Calculated properties

1. trigonal ordered AgGaSe₁.₅Te₀.₅ in P3m1, on the lattice of In2Ga2Se3Te: PBE+D3(BJ) calculated E_gap 0.00 eV
2. rhombohedral ordered InP₀.₂As₀.₄Sb₀.₄ in R3m, -1% biaxial strain in the (0001) plane: DFT-PBE volume 31.2 Å3/atom
3. trigonal Bi1 Sb1 Te1 in P3m1, +4.5% uniaxial strain along [1-100]: DFT-PBEsol lattice constant a 4.507 Å, c-axis lattice parameter 17.18 Å, density 7.791 g cm⁻³, mean NN distance 3.030 Å, minimum first-shell coordination distance d_min of Sb 2.988 Å, distance from antimony to the furthest atom in its first coordination sphere 3.199 Å
4. Ge5Sn in P-62m: MACE-MPA-0 (machine-learned potential) lowest Γ-point phonon frequency excluding acoustic modes (imaginary reported as negative) 65.18 cm^-1
5. cubic LiRhO₂: DFT-PBE volume 9.8 Å3/atom
6. orthorhombic ordered Zr₀.₂₅Ti₀.₇₅O₂ in C222, +2.4% biaxial strain in the (010) plane: DFT-PBE conduction-band effective mass 0.67 m_0
7. Sr2CuCl4I2 in I4/mmm, at 4.5 GPa: DFT (LDA) density of states N(E) averaged over approximately EF ± 0.2 eV 0.259 states/eV per atom
8. orthorhombic Si2 V1 Zr1 in Pmn2₁, +5.4% shear strain between [001] and [010]: DFT-PBEsol density of states N(E) averaged over approximately EF ± 0.2 eV 0.664 states/eV per atom, strain energy per atom 13.91 meV/atom, shear stress σs 5.462 GPa
9. trigonal S8 Se2 Sn4 Zr1 in P3m1, +1.5% biaxial strain in the (0001) plane: PBE+D3(BJ) lattice constant a 3.750 Å, c-axis lattice parameter 28.80 Å, density 4.642 g cm⁻³, mean NN distance 2.614 Å, minimum first-shell coordination distance d_min of Se 2.701 Å, distance from selenium to the furthest atom in its first coordination sphere 2.702 Å
10. orthorhombic Ni1 Pd1 Si2 in Pmn2₁, +1% biaxial strain in the (100) plane: SCAN calculated E_gap 0.00 eV
11. CsVBr3 in P63/mmc, spins ferromagnetic: PW91 (remark: doubtful: it includes the strain energy of another functional's geometry) ΔEf -1.32 eV/atom
12. trigonal B2 N1 P1 in P3m1: DFT-PBEsol lowest Γ-point phonon frequency excluding acoustic modes (imaginary reported as negative) 266.0 cm^-1
13. rhombohedral Cd1 Fe4 Mn2 Sn1 in R3̄m: TPSS calculated E_gap 0.00 eV
14. CoNi2WO6 in R3, at 2 GPa: DFT-PBE largest single-site spin moment (m_max) 2.384 Bohr magnetons
15. VMn2AlO6 in R3: DFT-PBE (remark: not the ground state) ΔEf -2.09 eV/atom
16. L21 Co₂FeGe: CHGNet 0.3.0 (machine-learned potential) volume 11.7 Å3/atom
17. hexagonal Cr3 Li2 Mn1 O8 in P6₃mc: DFT-r2SCAN magnetic moment per atom 0.79 μ_B/atom
18. tetragonal Bi1 Lu1 O1 S2 in P4/nmm: PBE+D3(BJ) (remark: doubtful) static relative permittivity 62.1
19. tetragonal ordered GaP₀.₅Sb₀.₅ in P4̄m2: PBEsol+D3(BJ) (remark: without LO-TO splitting) top zone-centre optical mode 341 cm^-1
20. rhombohedral In1 Sb1 Se2 Te1 in R3m: PBE+D3(BJ) incompressibility 38 GPa
21. monoclinic Be1 Cd2 Hg1 Se4 in Pm: PET-OMAD-S (machine-learned potential) shear modulus (VRH average) 19.06 GPa, Hill Young's modulus EH 51.24 GPa
22. Sn3SiO8 in Immm: rigid-ion Morse (force field) volume 11.1 Å3/atom
23. lonsdaleite Si: modified Tersoff (force field) incompressibility 101 GPa; vs expt.: Si (Fd-3m): bulk modulus = 98.8 GPa (300 K)
24. tetragonal ordered SrZr₀.₅Ti₀.₅O₃ in P4/mmm, at 6 GPa: WC conduction-band effective mass 0.57 m_0
25. Sr2AlTaO6 in P4/mmm, -0.75% biaxial strain in the (110) plane: DFT-r2SCAN volume 12.0 Å3/atom
26. orthorhombic ordered Ba₀.₅Sr₀.₅TiO₃ in Amm2, +1.2% biaxial strain in the (001) plane: DFT-r2SCAN calculated E_gap 2.50 eV; vs expt.: Ba0.5Sr0.5TiO3 (alloy, Pm-3m): optical gap = 3.2 eV (film, spin-coated at 8000 rpm on Si(100), annealed 850 C, reflectance Tauc plot)
27. trigonal Al2 Cd1 O6 Sn1 in P3̄m1, +0.75% biaxial strain in the (0001) plane: revTPSS calculated E_gap 0.00 eV
28. monoclinic ordered GaAs₀.₇₅P₀.₂₅ in Cm: DFT (LDA) calculated E_gap 0.68 eV; vs expt.: GaAs0.75P0.25 (alloy, F-43m): band gap = 1.72 eV (film, photoluminescence)
29. trigonal ordered In₀.₅Ga₀.₅N in P3m1: AM05 directionally averaged hole effective mass (harmonic mean) 0.146 m_0
30. cubic Al1 Mn1 in Pm3̄m: SevenNet-l3i5 (machine-learned potential) (remark: doubtful: the cell is unstable against strain in DFT) shear modulus (VRH average) 39.56 GPa, Hill Young's modulus EH 106.2 GPa, second-order elastic constant C11 126.4 GPa, second-order elastic constant C12 104.3 GPa, second-order elastic constant C44 85.82 GPa, Poisson's ratio from the Hill-averaged bulk and shear moduli 0.342
31. orthorhombic Al1 Mn2 P2 in Cmmm: DFT-PBE ΔEf -0.03 eV/atom
32. c-Na₃PS₄, +1.5% uniaxial strain along [111]: HSE06@PBE calculated minimum direct energy gap 3.314 eV; vs expt.: unstrained Na3PS4 (P-421c): band gap = 4.05 eV (powder, UV-vis diffuse reflectance)